Simulation summary

compound, symmetry, functional, result, observed
Zr2Ti4Ag3, #139, r2SCAN, average volume per atom 18 Å^3/atom, -
LaTaO4 (lanthanum tantalate), #13, PBE, average volume per atom 14 Å^3/atom, LaTaO4 (Cmc21): volume = 13.61 Å³/atom (diffraction)
KAlSiO4, P31c, HSE06, formation energy per atom -2.9 eV atom⁻¹, "KAlSiO4 (kalsilite, P63): formation enthalpy = -2111.8 kJ/mol (298 K)"
LuBO3 (lutetium borate), #62, PBE, calculated direct band gap 4.71 eV, -
K2LaNbO4(O2), #113, HSE06, calculated direct band gap 5.11 eV, -
Mg2AsI, #166, r2SCAN, density 3.56 g/cc; E_coh 2.74 eV atom⁻¹, -
Bi2TcO5, #12, r2SCAN, average volume per atom 15 Å^3/atom, -
wurtzite magnesium telluride, #186, r2SCAN, density 3.73 g/cc; decomposition energy ΔE_d (compound minus competing phases) -526 meV/atom; E_coh 3.05 eV atom⁻¹, "density = 3.81 g/cm³ (β, wurtzite); MgTe (phase not stated): cohesive energy = 571 kJ/mol, or 2.96 eV per atom (heats of formation)"